DFT results

NbTiO₄ in No. 123, +1.6% uniaxial strain along [001], other dimensions held
functional: DFT (PBEsol)
density of states within about 0.2 eV of the Fermi level: 0.640 states/eV per atom
spin polarisation near the Fermi level: 92.69 %
largest spin moment on one atom: 0.381 μB
energy relative to the unstrained cell: 4.230 meV/atom
uniaxial stress, positive in tension: 8.785 GPa

WC-type niobium(III) nitride
functional: LAK
density of states within about 0.2 eV of the Fermi level: 0.070 states/eV per atom

ordered Si₁.₅Ge₀.₅Pb in No. 22, on the lattice of Si3GeSn2
functional: r2SCAN meta-GGA
density of states within about 0.2 eV of the Fermi level: 0.385 states/eV per atom

Au₄PbSnP₄ in No. 38
functional: vdW-DF2
density of states within about 0.2 eV of the Fermi level: 0.411 states/eV per atom

WTa in No. 11
functional: BLYP
density of states within about 0.2 eV of the Fermi level: 0.776 states/eV per atom
mean Fermi velocity: 5.433 10⁵ m/s

In₃Te₂S in No. 139
functional: r2SCAN meta-GGA
density of states within about 0.2 eV of the Fermi level: 0.419 states/eV per atom

NbWO₅ in No. 107, at 8 GPa
functional: DFT (PBEsol)
density of states within about 0.2 eV of the Fermi level: 0.257 states/eV per atom

MnVCS in No. 156, +2.4% biaxial strain in the (0001) plane, other dimensions held
functional: DFT (PBEsol)
density of states within about 0.2 eV of the Fermi level: 0.692 states/eV per atom
spin polarisation near the Fermi level: -15.83 %
largest spin moment on one atom: 2.203 μB
mean in-plane stress, positive in tension: 8.060 GPa

ThPt in Cmcm
functional: r2SCAN meta-GGA
density of states within about 0.2 eV of the Fermi level: 0.613 states/eV per atom
mean Fermi velocity: 5.817 10⁵ m/s
shear modulus (Hill average): 26.94 GPa
Young's modulus (Hill average): 75.59 GPa
Poisson's ratio (Hill average): 0.403
longitudinal speed of sound in a polycrystal: 3.395 km/s

ordered Cd₀.₅Hg₀.₅Te in No. 123
functional: LAK
density of states within about 0.2 eV of the Fermi level: 0.393 states/eV per atom
mean Fermi velocity: 7.033 10⁵ m/s

VPtTe4 in P2/m, -1% biaxial strain in the (001) plane
functional: PBE+D3(BJ)
density of states within about 0.2 eV of the Fermi level: 0.554 states/eV per atom
spin polarisation near the Fermi level: 42.54 %
largest spin moment on one atom: 1.603 μB
energy relative to the unstrained cell: 1.040 meV/atom
mean in-plane stress, positive in tension: -0.650 GPa

Pb2HgTe3 in Immm
functional: SCAN
remark: doubtful
density of states within about 0.2 eV of the Fermi level: 0.253 states/eV per atom

Pd₂Si (dipalladium silicide) in No. 225, +0.5% biaxial strain in the (001) plane
functional: DFT-LDA
density of states within about 0.2 eV of the Fermi level: 0.532 states/eV per atom
mean Fermi velocity: 5.932 10⁵ m/s

Zr3GeSn2 in Cm
functional: LAK
density of states within about 0.2 eV of the Fermi level: 0.398 states/eV per atom

TaNb3VN5 in R3m, at 4 GPa
functional: r2SCAN meta-GGA
density of states within about 0.2 eV of the Fermi level: 0.524 states/eV per atom

CsCl-type RhMg in No. 221
functional: vdW-DF-C09
remark: doubtful
density of states within about 0.2 eV of the Fermi level: 0.602 states/eV per atom

CdPb₃Te₄ in No. 221, +0.8% biaxial strain in the (001) plane
functional: DFT (PBEsol)
remark: doubtful: the k-mesh, or the interpolation on it, may be too coarse
density of states within about 0.2 eV of the Fermi level: 0.092 states/eV per atom

ordered Hf₀.₅Ti₀.₅Si in No. 26, +1.5% biaxial strain in the (001) plane
functional: DFT-LDA
density of states within about 0.2 eV of the Fermi level: 0.291 states/eV per atom

GdFe₂Sb₂ in No. 139
functional: DFT (PBE)
density of states within about 0.2 eV of the Fermi level: 0.769 states/eV per atom
spin polarisation near the Fermi level: -51.55 %
largest spin moment on one atom: 6.848 μB

LiMgPtSn in F-43m
functional: WC+SOC
density of states within about 0.2 eV of the Fermi level: 0.270 states/eV per atom
mean Fermi velocity: 9.305 10⁵ m/s

CaNiZn in No. 74, at 3 GPa
functional: PW91
density of states within about 0.2 eV of the Fermi level: 0.616 states/eV per atom

LaFeNi₄ in No. 187, +2.4% biaxial strain in the (11-20) plane
functional: DFT (PBE)
density of states within about 0.2 eV of the Fermi level: 0.991 states/eV per atom
spin polarisation near the Fermi level: -60.66 %
largest spin moment on one atom: 2.577 μB
expt.: unstrained LaFeNi4 (alloy, P6/mmm): ordered moment 2.11 μB (for Fe, 20 K, neutron powder diffraction)

NbAlN₂ in No. 164, -2.4% biaxial strain in the (0001) plane
functional: DFT (PBE)
density of states within about 0.2 eV of the Fermi level: 0.230 states/eV per atom
energy relative to the unstrained cell: 23.11 meV/atom
mean in-plane stress, positive in tension: -16.58 GPa

Pt (platinum)
functional: SCAN
density of states within about 0.2 eV of the Fermi level: 1.627 states/eV per atom
mean Fermi velocity: 4.747 10⁵ m/s
shear modulus (Hill average): 35.20 GPa
Young's modulus (Hill average): 101.6 GPa
elastic constant C11: 346.4 GPa
elastic constant C12: 270.2 GPa
expt.: shear modulus 64 GPa (fcc), Young's modulus 172 GPa (in tension), C11 346.7 GPa (single crystal, 300 K), C12 251 GPa (cubic, single crystal, 298 K)